Simulation summary

1. triclinic OsCoSr2O6 (space group P-1, No. 2): r2SCAN+U largest spin moment within a sphere 2.62 μB
2. KBiMnBr6 (space group P-31c): r2SCAN+U+rVV10 largest spin moment within a sphere 4.57 μB
3. tetragonal PtSr2N2 (space group I4/mmm, No. 139): r2SCAN largest spin moment within a sphere 0.52 μB
4. orthorhombic CrTaSi (space group Pnma, No. 62): r2SCAN largest spin moment within a sphere 2.24 μB, best other order less best altermagnet -237 meV per magnetic atom
5. Y4CoTe (space group Pnma): r2SCAN largest spin moment within a sphere 1.30 μB, best other order less best altermagnet -46 meV per magnetic atom
6. CrTi3Te8 (space group R-3m): r2SCAN+rVV10 largest spin moment within a sphere 2.99 μB
7. hexagonal NiFe6P4 (space group P-6m2, No. 187): r2SCAN largest spin moment within a sphere 2.36 μB
8. triclinic CrPS4 (space group P-1, No. 2): r2SCAN+rVV10 largest spin moment within a sphere 2.78 μB [observed: CrPS4 (C2/m): ordered moment 2.8 μB (for Cr, 3 K, neutron powder diffraction)]
9. triclinic SnMnF4 (space group P-1, No. 2): r2SCAN+U largest spin moment within a sphere 4.25 μB
10. maricite MnNaPO4: r2SCAN+U largest spin moment within a sphere 4.19 μB, mean spin splitting in the top 1 eV of filled states 0.005 eV, mean spin splitting in the bottom 1 eV of empty states 0.008 eV, best other order less best altermagnet 0.8 meV per magnetic atom
11. triclinic IrSr2Li3O6 (space group P-1, No. 2): r2SCAN largest spin moment within a sphere 0.86 μB
12. layered perovskite MnK2F4: r2SCAN+U largest spin moment within a sphere 4.22 μB [observed: ordered moment 4.54 μB (K2NiF4 type, single crystal, for Mn, 4.2 K, neutron scattering)]
13. monoclinic NpIBr6 (space group C2/m, No. 12): r2SCAN+rVV10 largest spin moment within a sphere 2.35 μB
14. triclinic NbCuO3F (space group P-1, No. 2): r2SCAN largest spin moment within a sphere 0.69 μB
15. tetragonal FeMn2N2 (space group I4/mmm, No. 139): r2SCAN largest spin moment within a sphere 3.37 μB
16. rhombohedral Cr3GaMn2Se8 (space group R-3m, No. 166): r2SCAN largest spin moment within a sphere 4.22 μB
17. orthorhombic Co2KO4 (space group Pmmn, No. 59): r2SCAN+U largest spin moment within a sphere 1.05 μB, best other order less best altermagnet -10 meV per magnetic atom
18. monoclinic Pd2MnF8 (space group C2/c, No. 15): r2SCAN+U largest spin moment within a sphere 3.28 μB
19. orthorhombic FeYB2 (space group Pnma, No. 62): r2SCAN largest spin moment within a sphere 2.03 μB, best other order less best altermagnet -67 meV per magnetic atom
20. monoclinic CoCs2P4O12 (space group P2_1/c, No. 14): r2SCAN+U largest spin moment within a sphere 2.65 μB, mean spin splitting in the top 1 eV of filled states 0.003 eV, mean spin splitting in the bottom 1 eV of empty states 0.001 eV, best other order less best altermagnet 0.0 meV per magnetic atom
21. rhombohedral IrLa6O12 (space group R-3, No. 148): r2SCAN largest spin moment within a sphere 1.22 μB
22. FeSb3 skutterudite: r2SCAN largest spin moment within a sphere 1.70 μB, best other order less best altermagnet -20 meV per magnetic atom
23. ScMnRuAl (space group F-43m): r2SCAN largest spin moment within a sphere 3.65 μB
24. monoclinic GdAt2Cl (space group C2/m, No. 12): r2SCAN+rVV10 largest spin moment within a sphere 6.96 μB
25. hexagonal InCoLa3S7 (space group P6_3, No. 173): r2SCAN largest spin moment within a sphere 2.47 μB, best other order less best altermagnet -9.1 meV per magnetic atom
26. tetragonal Pd12MnSb3 (space group P4/mmm, No. 123): r2SCAN largest spin moment within a sphere 4.28 μB
27. monoclinic AuNiF5 (space group C2/c, No. 15): r2SCAN+U largest spin moment within a sphere 1.74 μB, mean spin splitting in the top 1 eV of filled states 0.029 eV, mean spin splitting in the bottom 1 eV of empty states 0.041 eV, best other order less best altermagnet 1.0 meV per magnetic atom
28. monoclinic FeCoP4O12 (space group C2/c, No. 15): r2SCAN+U largest spin moment within a sphere 3.48 μB, best other order less best altermagnet -1.7 meV per magnetic atom
29. monoclinic MoSrO3 (space group C2/m, No. 12): r2SCAN+U largest spin moment within a sphere 1.03 μB, best other order less best altermagnet -272 meV per magnetic atom
30. orthorhombic BiFeSe3O9 (space group P2_12_12_1, No. 19): r2SCAN+U largest spin moment within a sphere 4.01 μB, mean spin splitting in the top 1 eV of filled states 0.013 eV, mean spin splitting in the bottom 1 eV of empty states 0.006 eV, best other order less best altermagnet 2.7 meV per magnetic atom
31. Mg3MnN3 (space group P63/mmc): r2SCAN largest spin moment within a sphere 1.59 μB
32. hexagonal MoCrSe2S2 (space group P-6m2, No. 187): r2SCAN+rVV10 largest spin moment within a sphere 2.07 μB